{"formula": "tungstenite (tungsten disulfide)", "sg": "P6_3/mmc", "xc": "r2SCAN+rVV10", "bulk-to-shear modulus ratio": 1.65, "longitudinal sound velocity [km/s]": 3.73, "transverse wave speed cT [km/s]": 2.16, "mean sound velocity vm [km/s]": 2.40, "Debye temp. [K]": 271, "lower limit of lattice thermal conductivity [W/m-K]": 0.64, "lab value": "WS2 (2M (monoclinic, 1T' layers), C2/m): Debye temperature 213.4 K (powder, calorimetric, heat capacity)"}
{"formula": "PaTcH5", "sg": "Immm", "xc": "r²SCAN", "reflectivity at 450 nm [%]": 48, "reflectivity at 550 nm [%]": 45, "reflectivity at 633 nm [%]": 48, "reflectivity at 650 nm [%]": 47}
{"formula": "Ag4 Ca1 La3", "sg": "P4/mmm", "xc": "r²SCAN", "density of states at the Fermi energy [per eV per atom]": 0.80}
{"formula": "Al1 Cu6 Si1", "sg": "Pmm2", "xc": "r²SCAN", "optical absorption per unit volume of a small spherical particle in water between 400 and 700 nm [μm²/μm³]": 22, "optical absorption per unit volume of a small spherical particle in water between 700 and 1350 nm [μm²/μm³]": 2.2}
{"formula": "Ag1 Pt12 Zn3", "sg": "P4/mmm", "xc": "r²SCAN", "atomic volume [Å³/atom]": 15}
{"formula": "Al2 Cr1 Ni1 Rh2 Ti2", "sg": "P-4m2", "xc": "r²SCAN", "L* (CIELAB colour)": 76, "a*": 2, "CIELAB b*": 3, "CIELAB chroma C*": 3}
{"formula": "Mn1 Si1 Ta1", "sg": "Pnma", "xc": "r²SCAN", "DOS at the Fermi level (SOC included) [per eV per atom]": 0.25, "cohesive energy with SOC [eV atom⁻¹]": 5.71}
{"formula": "mullite-type Bi2Ga4O9", "xc": "r²SCAN", "conduction-band effective mass along a [mₑ]": 0.48, "conduction-band effective mass along c [mₑ]": 0.56, "effective electron mass in the b direction [mₑ]": 1.4}